Computed values

Compound, Symmetry, Case, experiment, Method, Remark, Formation energy per atom [eV/atom]
A15 V3Si, Pm-3n, -, "formation enthalpy = -185.6 kJ/mol (powder, calorimetry)", rSCAN, doubtful: it includes the strain energy of another functional's geometry, -0.5
trigonal HfMoCN, #164, 2:2 superlattice, -, GGA-PBE, -, -0.4
monoclinic Ta2Nb2AsP3, #8, 1:1 superlattice, -, GGA-PBE, -, -0.9
hexagonal hafnium tantalum niobium carbide HfTaNb2C4, #187, 1:1 superlattice, -, GGA-PBEsol, doubtful: it includes the strain energy of another functional's geometry, -0.5
In6As4SbP, P3m1, 2 + 2 superlattice, -, PET-OMAD-S (machine-learned potential), -, -0.2
monoclinic lead cadmium selenide Pb3CdSe4, #12, -, -, GGA-PBEsol, -, -0.5
rhombohedral hafnium tin hydride HfSnH4, #166, -, -, GGA-PBEsol, -, 0.0
HfTiTaNbN4, P2, 2 + 2 superlattice, -, r2SCAN meta-GGA, -, -1.6